Crystal	Symmetry	Case	measured	Method	Remark	Result
Sb4Te4SeS	P2/m	-	-	rVV10	-	lowest optical phonon frequency at Γ (imaginary shown as negative) 40.60 cm-1
Ga₂AlBSb₄	P3m1	-	-	r²SCAN	metallic, and in good metals electrons carry most of the heat; the lattice part leaves out scattering by electrons, so may be too high	lowest optical phonon frequency at Γ (imaginary shown as negative) 40.09 cm-1; orientation-averaged phonon thermal conductivity at room temperature 17.75 W/m-K; lattice contribution to the thermal conductivity normal to the c axis at room temperature 19.94 W/m-K; isotropic average of the lattice thermal conductivity tensor at room temperature in the absence of isotopic disorder 18.29 W/m-K
Ta₂CoIr₃	R3̄m	-	-	LDA	doubtful: it includes the strain energy of another functional's geometry	formation energy -0.30 eV atom⁻¹
V4PtZn	P4/mmm	-	-	HSE06	-	cell volume per atom 13.7 Å³ per atom
Ir₃Ga₂Al	P4/mmm	-	-	r2SCAN-L	-	cell volume per atom 13.9 Å³ per atom
HfZr2NbN4	Pmmm	-	-	GGA-PBEsol	-	formation energy -1.79 eV atom⁻¹
Cu₂ZnGeTeS₃	Cm	-	-	SevenNet-0 (machine-learned potential)	-	compression modulus 59 GPa
CsC₂O₂	C2/m	-	-	r²SCAN	-	lowest optical phonon frequency at Γ (imaginary shown as negative) 55.38 cm-1; direction-averaged optical dielectric constant 2.650; static refractive index n(0) averaged over directions 1.628
Cr2O	P-3m1	on the lattice of V2O	-	HSE06	-	lowest optical phonon frequency at Γ (imaginary shown as negative) -204.4 cm-1
Ti4AuC2S	P-6m2	-	-	GGA-PBEsol	-	lowest optical phonon frequency at Γ (imaginary shown as negative) 63.07 cm-1; phonon-limited basal-plane resistivity at room temperature 56.13 micro-ohm cm; phonon-induced electrical resistivity in the c direction at room temperature 71.69 micro-ohm cm; electron-phonon coupling constant λ 0.738; electronic mean free path ℓ at room temperature 3.503 nm
cubic spinel MgV₂O₄	-	biaxial ε_∥ = +3%, (001) plane	MgV2O4 (Fd-3m): ordered moment 0.47 μB (for V, the component along c, at a low temperature, by neutron diffraction, on a single crystal)	r²SCAN	not the ground state	D(E) averaged from about 0.4 eV below to about 0.4 eV above E_F 0.376 states/eV per atom; degree of spin polarisation around E_F 99.57 %; largest local magnetic moment (spin contribution) 1.644 μ_B; energy difference ΔE with respect to the unstrained lattice 1.211 meV/atom; average in-plane stress (tensile positive) 1.798 GPa
KLiWO₄	I4̄	-	-	LDA	-	CBM effective mass 0.74 m_0
NbV₂Mn₃Al₆	Imm2	-	-	GGA-PBEsol	-	cell volume per atom 13.1 Å³ per atom
In5GaAs3P3	P3m1	-	-	r²SCAN	-	cell volume per atom 26.2 Å³ per atom
Ba2HfZrO6	Fm-3m	-2% biaxial strain in the (001) plane	-	BEEF-vdW	-	lowest optical phonon frequency at Γ (imaginary shown as negative) -77.75 cm-1
PdAu3	I4/mmm	-	-	LDA+SOC	doubtful: it includes the strain energy of another functional's geometry	energy relative to the Pmm2 phase -36.80 meV/atom
Zn₃Si	Pmmm	in the Cu₃Si lattice	-	HSE06	-	calculated E_g 0.00 eV
Y₂Rh₄AlGa₃	Amm2	-	-	MACE-MPA-0 (machine-learned potential)	-	lowest optical phonon frequency at Γ (imaginary shown as negative) 62.50 cm-1
Cs₂Na₃LiBiAs	Pm	-	-	GGA-PBEsol	doubtful: differences from other cells or methods may come from unequal k-meshes, smearings or other settings	lowest optical phonon frequency at Γ (imaginary shown as negative) 27.99 cm-1
HfWS₂Te₂	P6̄m2	-	-	r2SCAN+rVV10	without LO-TO splitting	ω_max(Γ) 377 cm-1
Zr₂TaIr	P4₂/mmc	-	-	PET-MAD-S 1.6 (machine-learned potential)	-	C44 16.27 GPa; Poisson's ratio ν_H in the Hill approximation 0.372; longitudinal wave velocity of the polycrystalline aggregate 3.964 km/s; isotropic aggregate V_S 1.788 km/s; Debye temperature Θ_D from the average sound velocity 226.0 K
Ca₄Cd₄SiGe₃	I4mm	-	-	PET-OMat-S (machine-learned potential)	-	cell volume per atom 24.2 Å³ per atom
TiNbCuAl₅	P4/mmm	-	-	RPA@r2SCAN	-	formation energy -0.28 eV atom⁻¹
Mg₄Bi₂O	I4/mmm	-	-	HSE06	-	calculated E_g (direct) 1.058 eV